First-principles data

## rock salt indium nitride (Fm-3m, cubic)
PET-MAD-S 1.6 (machine-learned potential) results
volume: 12.6 Å³ per atom
experimental value: InN (P63mc): volume = 15.39 Å³/atom (diffraction)

## Ir2PtNiSi4 (Pm, monoclinic)
DFT-PBEsol results
volume: 13.9 Å³ per atom

## ordered Al0.75Ga0.25Se (I-42m, tetragonal)
DFT-PBEsol results
volume: 21.9 Å³ per atom

## Li2AgF5 (Cmcm, orthorhombic)
PBE+D3(BJ) results
remark: doubtful: it relaxed to a cell whose proportions differ from the given one's by over 8%
volume: 13.2 Å³ per atom

## paraguanajuatite (bismuth selenide)
DFT (LDA) results
volume: 27.9 Å³ per atom
experimental value: volume = 28.38 Å³/atom (diffraction)

## ordered In0.25Ga0.75As (P3m1, trigonal)
PET-OMAD-S+D3(BJ) (machine-learned potential) results
volume: 23.3 Å³ per atom

## B2NP (P3m1)
GFN1-xTB (tight binding) results
volume: 9.0 Å³ per atom

## Na3LiCu4O4 (Imm2)
DFT-r2SCAN results
volume: 14.1 Å³ per atom

## CrTiZrN3 (Imm2)
DFT-PBE results
volume: 10.3 Å³ per atom

## bcc Fe (Im-3m)
DFT (LDA) results
volume: 10.6 Å³ per atom
experimental value: volume = 11.76 Å³/atom (298 K, diffraction)

## Hf2ZrSe3Te3 (Cm, monoclinic)
r2SCAN+rVV10 results
volume: 28.3 Å³ per atom

## SeS5 (C2, monoclinic)
DFT (LDA) results
remark: doubtful: it relaxed to a cell whose proportions differ from the given one's by over 8%
volume: 21.0 Å³ per atom

## SnBiSbTe4 (R3m, rhombohedral)
DFT (LDA) results
volume: 31.5 Å³ per atom

## LiCuSn2 (P-3m1, trigonal)
DFT-PBE results
volume: 21.4 Å³ per atom

## Co2CdSi (P4/mmm, tetragonal)
SevenNet-0 (machine-learned potential) results
volume: 13.0 Å³ per atom

## ordered HfGe1.5Si0.5N4 (Pm, monoclinic)
DFT-PBE results
volume: 13.8 Å³ per atom

## NdO (Fm-3m)
DFT-PBE results
volume: 16.0 Å³ per atom

## MoSSe (P63mc, hexagonal)
SevenNet-l3i5+D3(BJ) (machine-learned potential) results
volume: 18.4 Å³ per atom

## L12 PdPt3
DFT-r2SCAN results
volume: 15.2 Å³ per atom

## Ti2CN (P4/mmm)
DFT-PBE results
volume: 9.9 Å³ per atom

## CsAuO (Cmcm, orthorhombic)
MACE-MPA-0 (machine-learned potential) results
remark: doubtful: it relaxed to a cell whose proportions differ from the given one's by over 8%
volume: 33.5 Å³ per atom
experimental value: CsAuO (I4/mmm): volume = 26.54 Å³/atom (diffraction)

## β-tin silicon (I41/amd, tetragonal)
PET-OMAD-S (machine-learned potential) results
volume: 15.0 Å³ per atom
experimental value: Si (Fd-3m): volume = 20.02 Å³/atom (298 K, diffraction)

## Hf2ZrCN2 (P-3m1)
DFT-PBEsol results
volume: 11.8 Å³ per atom

## ordered In0.5Ga0.5Sb (P3m1, trigonal)
DFT-PBEsol results
volume: 31.6 Å³ per atom